Simulation summary

At the LC-ωPBE level, tellurium on the sulfur site (TeS) (site 6 of 8) in AsS₂ (space group P2₁, #4) (doped with 6.25% tellurium) shows a theoretical widest gap near the Fermi level of 6.495 eV and a theoretical gap between filled and empty levels of 6.495 eV.
According to optB88-vdW, the (110) surface plane of SrSb₂ (space group P2₁/m, #11) (d_slab = 12.7 Å) has a density of states within about 0.2 eV of the Fermi level of 0.484 states/eV per atom.
At the DFT (LDA) level, MgZnSiO4 (space group Pmc21) shows a theoretical widest gap near the Fermi level of 3.640 eV and a theoretical gap between filled and empty levels of 3.640 eV.
At the PET-OMat-S (machine-learned potential) level, strontium on the calcium site (SrCa) in CaPdBN (space group P4/nmm, #129) (1-in-16 replacement) shows a substitution energy of 0.32 eV.
At the hybrid DFT (HSE06) level, Hg3STe2 (space group Cmc21) (remark: doubtful: it includes the strain energy of another functional's geometry) shows a formation energy of -0.25 eV per atom.
At the BLYP level, TiPtCo₂ (space group P2₁/m, #11) shows a density of states within about 0.4 eV of the Fermi level of 1.038 states/eV per atom, a spin polarisation near the Fermi level of -41.47 % and a largest spin moment on one atom of 1.200 μB.
According to DFT (r2SCAN), the (110) surface plane of Sr₃In₂As₄ (space group C2/m, #12) (d_slab = 12.1 Å) has an electron affinity of 2.54 eV.
According to DFT (r2SCAN), Hf substituting for Ti in Ti2VMo2 (space group R-3m) (1 in 14) has a density of states within about 0.4 eV of the Fermi level of 1.145 states/eV per atom.
According to optB88-vdW, Ta₆W₅Mo (space group Immm, #71) has a density of states within about 0.4 eV of the Fermi level of 0.763 states/eV per atom.
At the DFT-PBEsol level, a neutral niobium-on-tungsten antisite defect (NbW) in NbW (space group P4/nmm, #129) (32-atom supercell, W-rich conditions) shows a formation energy of 0.18 eV.
At the WC level, the (110) surface of Mg2CuAl (space group P4mm) (8.5 Å film) shows a work function of 3.92 eV.
According to AM05, the (110) surface plane of MgZrZn₂ (space group Fm3̄m, #225) (d_slab = 16.1 Å) (remark: doubtful: it includes the strain energy of another functional's geometry) has a surface energy of 1.55 J/m².
At the HISS level, a neutral bismuth vacancy defect (VBi) in InAu₂Bi (space group Pm, #6) (supercell size: 24 atoms) shows a density of states within about 0.4 eV of the Fermi level of 0.334 states/eV per atom.
According to MS1, the (10-10) surface of KBiS2 (space group P-3m1) (7.0 Å film) has a theoretical smallest direct gap of 2.160 eV. In experiments on bulk KBiS2 (alloy, Fm-3m), the band gap is 1.23 eV (diffuse reflectance).
According to PBEsol+D3, Sb2Te2Se3 (space group C2/m) has a formation energy of -0.04 eV per atom.
At the MACE-MPA-0 (machine-learned potential) level, Sc₂IrPt (space group P4/mmm, #123) shows a lowest optical phonon at the zone centre (negative if imaginary) of 80.78 cm⁻¹.